crystal	space group	case	theory	remark	result	measured
Bi2LuO4F	C2/m	-	DFT (r2SCAN)	-	calculated smallest direct gap 3.105 eV	-
trigonal Se4Te2W3	P-3m1, #164	using the Zr3Se4Te2 cell parameters	r2SCAN+rVV10	without LO-TO splitting	highest zone-center phonon 196 cm-1	-
orthorhombic AuCd5Pd2	Cmmm, #65	-	AM05	-	density of states within about 0.2 eV of the Fermi level 0.330 states/eV per atom	-
rhombohedral CdO6Sn2Sr	R3, #146	-	r2SCAN+D3(BJ)	-	electron effective mass 0.26 m_e	-
rhombohedral InSc2Se	R3m, #160	-	DFT (PBEsol)	-	elastic constant C13 55.23 GPa; elastic constant C33 132.6 GPa; elastic constant C44 50.96 GPa; Drude plasma energy (mean over directions) 3.269 eV; Drude plasma energy (in the basal plane) 3.551 eV; Drude plasma energy (along c) 2.615 eV	-
orthorhombic ordered ScP0.25As0.75	Cmmm, #65	-	r2SCAN+SOC	-	volume 20.1 Å³/atom	-
tetragonal BeO (beryllium monoxide)	P4_2/mnm, #136	uniaxial strain ε = +3% along [100]	DFT (r2SCAN)	-	energy relative to the unstrained cell 5.700 meV/atom; uniaxial stress, positive in tension 8.667 GPa	-
tetragonal In2TaTi	P4/mmm, #123	-	DFT (PBEsol)	-	bulk modulus 129 GPa	-
orthorhombic Hf2Si2TiZr	Fmm2, #42	-	hybrid DFT (HSE06)	-	density of states within about 0.2 eV of the Fermi level 0.288 states/eV per atom	-
Ti5In	P-62m	-	SevenNet-l3i5 (machine-learned potential)	-	shear modulus (Hill average) 7.31 GPa; Young's modulus (Hill average) 21.44 GPa; elastic constant C11 112.2 GPa; elastic constant C12 110.4 GPa; elastic constant C13 92.91 GPa; elastic constant C33 148.9 GPa	-
trigonal Cd2CsNaP2	P-3m1, #164	-	DFT (r2SCAN)	-	formation energy -0.43 eV/atom	-
K2CuIrH6	P-3m1	+1% biaxial strain in the (0001) plane	MACE-MPA-0+D3(BJ) (machine-learned potential)	-	lowest optical phonon at the zone centre (negative if imaginary) -66.34 cm⁻¹	-
CsCl-type LiPd	Pm-3m	+3% biaxial strain in the (111) plane	PET-MAD-S 1.6 (machine-learned potential)	-	energy relative to the unstrained cell 10.29 meV/atom; mean in-plane stress, positive in tension 4.148 GPa	-
hexagonal N5W3Zr2	P-6m2, #187	using the Ti2W3N5 cell parameters	DFT (PBEsol)	-	resistivity at 300 K 30.1 μΩ cm	-
monoclinic HfMoSi4W2	Pm, #6	-	DFT (PBEsol)	-	elastic Debye temperature 432.3 K	-
rhombohedral Bi2GeSe4	R-3m, #166	-	DFT (r2SCAN)	-	calculated band gap 0.70 eV	-
trigonal Cl6CsLiTe	P312, #149	at 6 GPa	DFT (r2SCAN)	-	lowest optical phonon at the zone centre (negative if imaginary) -54.04 cm⁻¹; mean electronic relative permittivity 3.662; long-wavelength refractive index (mean over directions) 1.914	-
Ag2Cu3Zn	P4/mmm	-	hybrid DFT (HSE06)	-	formation energy 0.02 eV/atom	-
tetragonal CaS2Sn	P4/mmm, #123	-	hybrid DFT (HSE06)	-	formation energy -1.32 eV/atom	-
BaAl2O4	C2	-	hybrid DFT (HSE06)	-	volume 14.9 Å³/atom	BaAl2O4 (P6322): volume = 14.88 Å³/atom (diffraction)
K2BaW2O8	R-3m	-	HISS	-	volume 17.6 Å³/atom	-
InGa3P2As2	R3m	+2.25% shear strain between [0001] and [1-100]	WC	doubtful: the gap is so narrow that the bands may be crossed or inverted	calculated band gap 0.11 eV	-
HfZrNbTe6	P3m1	-	r2SCAN+SOC	-	calculated band gap 0.00 eV	-
tetragonal HfO8Si2Zr	I-4, #82	-	DFT (PBEsol)	without LO-TO splitting	highest zone-center phonon 874 cm-1	HfO8Si2Zr (alloy, I41/amd): highest zone-centre phonon = 1014 cm⁻¹ (Raman spectroscopy)